Calculated properties

## TaCuSi2 [P4/nmm]
LDA results
calculated VBM–CBM gap: 0.00 eV

## WPt2 [Immm], -2.25% uniaxial strain along [100], other dimensions held
HSE06 results
calculated VBM–CBM gap: 0.00 eV

## orthorhombic Zn$_{2}$In [No. 63]
HSE12 results
calculated VBM–CBM gap: 0.00 eV

## trigonal barium silicide [No. 164], -0.75% (0001) biaxial strain
WC results
calculated VBM–CBM gap: 0.00 eV
experimental value: unstrained BaSi2 (Pnma): band gap 1.24 eV (diffuse reflectance)

## rhombohedral HgHfCl$_{6}$ [No. 148]
HISS results
calculated VBM–CBM gap: 3.98 eV

## rhombohedral YAsO$_{3}$ [No. 160], at the lattice parameters of InAsO$_{3}$
RS-DDH results
calculated VBM–CBM gap: 6.66 eV

## alpha-VIr [No. 65]
HSEsol results
calculated VBM–CBM gap: 0.00 eV

## BeZnCd4Te6 [Cm]
HSE06 results
calculated VBM–CBM gap: 1.97 eV

## rhombohedral CdIn$_{4}$P$_{4}$Se [No. 160]
DD-r²SCANH+SOC results
calculated VBM–CBM gap: 1.32 eV

## trigonal In$_{4}$Ga$_{2}$P$_{3}$As$_{3}$ [No. 156], 4 GPa
OFR2 results
calculated VBM–CBM gap: 0.42 eV

## rhombohedral Sc$_{2}$Mn$_{3}$Fe [No. 166]
HSE06 results
calculated VBM–CBM gap: 0.00 eV

## monoclinic ordered AuGaSe$_{1.5}$Te$_{0.5}$ [No. 5]
LDA results
remark: doubtful: the gap is so narrow that the bands may be crossed or inverted
calculated VBM–CBM gap: 0.09 eV

## monoclinic KAgB$_{2}$O$_{4}$ [No. 8]
HSE06 results
calculated VBM–CBM gap: 4.59 eV

## monoclinic Cs$_{2}$BaZn$_{2}$Se$_{4}$ [No. 12]
r2SCAN results
calculated VBM–CBM gap: 2.15 eV

## monoclinic ordered Ba$_{0.5}$Sr$_{0.5}$Cd$_{2}$N$_{2}$ [No. 12]
HSE06 results
calculated VBM–CBM gap: 0.56 eV

## tetragonal Zr$_{4}$CuPdAs$_{6}$ [No. 121]
r²SCAN+SOC results
calculated VBM–CBM gap: 0.00 eV